Simulation summary

compound & symmetry & system & functional & remark & volume [Å^3/atom] & observed \\
\hline
ZrTiVN3 & P3m1 & - & PET-OMAD-S (machine-learned potential) & - & 9.8 & - \\
AlB5N6 & Amm2 & - & GFN1-xTB (tight binding) & doubtful: it relaxed to a cell whose proportions differ from the given one's by over 8% & 11.0 & - \\
Ni3ISn2N & R3m & - & SevenNet-l3i5 (machine-learned potential) & doubtful: it relaxed to a cell whose proportions differ from the given one's by over 8% & 17.9 & - \\
Sr2HfSnO6 & I4/m & - & r2SCAN & - & 13.5 & - \\
BaFe2Si2O8 & P-3c1 & - & PBE+U & - & 16.1 & - \\
anti-Th3P4-type La4Sb3 & - & - & r2SCAN & - & 32.8 & volume 32.08 Å³/atom (diffraction) \\
Ti3MoAl8 & Amm2 & uniaxially strained by +1.5% along [100] & EAM (force field) & - & 17.2 & - \\
alpha-quartz SiO2 & P3221 & uniaxially strained by -3.6% along [0001] & SevenNet-l3i5+D3(BJ) (machine-learned potential) & - & 12.4 & unstrained SiO2 (P3221): volume 12.55 Å³/atom (diffraction) \\
TaNb5C6 & R32 & at p = 3 GPa & r2SCAN & - & 11.5 & - \\
Cs2PbMgBr6 & P4/mmm & - & PET-OMat-S (machine-learned potential) & - & 38.3 & - \\
K2NiF4 & I4/mmm & - & MACE-MPA-0 (machine-learned potential) & not the ground state & 15.8 & volume 15.06 Å³/atom (diffraction) \\
ZrTi2MoSi8 & C222 & -1.2% uniaxial strain along [001] & SevenNet-0 (machine-learned potential) & - & 14.6 & - \\
CdZnSe2 & R3m & - & Stillinger-Weber (force field) & - & 25.1 & - \\
InAl4P2As3 & R3m & uniaxially strained by +2% along [0001] & PBEsol & - & 23.1 & - \\
K4CdAsP & R3m & - & PET-OMat-S+D3(BJ) (machine-learned potential) & - & 36.0 & - \\
Ni2GeSi & Pmc21 & uniaxially strained by +1.5% along [100] & PBEsol & - & 12.5 & - \\
Ru7Co & Amm2 & - & PBEsol & - & 12.9 & - \\
spinel FeCr2S4 & Fd-3m & -1% biaxial strain in the (001) plane & PET-OMat-S (machine-learned potential) & not the ground state & 17.5 & unstrained FeCr2S4 (Fd-3m): volume 17.83 Å³/atom (diffraction) \\
Sn5SiGe6 & P31m & - & PW91 & - & 28.6 & - \\
BC2N & Pmm2 & uniaxially strained by +4.5% along [010] & PBE+D3 & - & 6.1 & - \\
2H-SiGe & - & uniaxially strained by -1.5% along [11-20] & PW91 & - & 21.8 & - \\
theta-TaN & - & - & CHGNet 0.3.0 (machine-learned potential) & - & 10.9 & volume 10.78 Å³/atom (diffraction) \\
Sn5Si7 & Cm & - & PET-OMAD-S (machine-learned potential) & - & 25.4 & - \\
ZrV4C3 & P63/mmc & at p = 5 GPa & MACE-MPA-0 (machine-learned potential) & - & 11.2 & - \\
Mg3ZnO4 & Pm-3m & uniaxially strained by -3% along [111] & rigid-ion Morse (force field) & - & 9.3 & - \\
Ti2IrPdSi4 & Pm & - & PET-OMat-S (machine-learned potential) & - & 14.7 & - \\
AgBGe & P63/mmc & - & PET-OMAD-S (machine-learned potential) & - & 14.9 & - \\
TiTa2Co9 & P4/mmm & - & EAM (force field) & - & 12.4 & - \\
K2NaGaAs2 & Ibam & - & PBEsol & - & 27.0 & volume 27.31 Å³/atom (diffraction) \\
CaSrSn2O6 & P4/mmm & - & PW91 & - & 13.5 & - \\
Ta3S4 & C2/m & uniaxially strained by -1% along [100] & PBE & - & 17.4 & - \\
4H-SiC & - & initially P63mc & PBE & - & 10.5 & SiC (R3m): volume 10.33 Å³/atom (diffraction) \\